DFT results

HfTiCr4 in F-43m, 1 + 1 superlattice by PET-OMat-S (machine-learned potential) => K_0 194 GPa
ScAgCuGa in F-43m, cubic by hybrid DFT (HSE06) => density of states within about 0.4 eV of the Fermi energy 0.278 states/eV per atom, G_VRH 28.22 GPa, Young's modulus E in the Hill approximation 77.47 GPa, elastic stiffness coefficient c11 116.4 GPa, elastic stiffness coefficient c12 93.69 GPa, elastic stiffness coefficient c44 50.99 GPa
Hf2CoNi in P21/m by DFT (r2SCAN) => Ni–neighbour distance averaged over the 9 closest atoms 2.651 Å
wurtzite InAs in P6₃mc, hexagonal by DFT (PBEsol) => K_0 55 GPa; vs expt.: InAs (F-43m): bulk modulus 58 GPa (300 K)
IrPtSi₂ in Pmc2₁, orthorhombic, 1/1 superlattice by HSEsol => density of states within about 0.4 eV of the Fermi energy 0.109 states/eV per atom
HfZrAl in Amm2, orthorhombic, 1/1 superlattice by DFT (r2SCAN) => mass per unit volume 8.090 g cm⁻³, mean nearest-neighbour distance 2.967 Å, unit-cell parameter a 4.970 Å, unit cell dimension b 3.198 Å, unit-cell edge length c 15.33 Å, Hf–neighbour distance averaged over the 12 closest atoms 3.069 Å
ordered Hg₀.₅Cd₀.₅Se in I-42d, tetragonal by PET-OMat-S+D3(BJ) (machine-learned potential) => E_f -0.35 eV per atom
NbN in P-62m, hexagonal by DFT (PBEsol) => volume 11.2 Å³ per atom; vs expt.: NbN (Fm-3m): volume 10.52 Å³/atom (diffraction)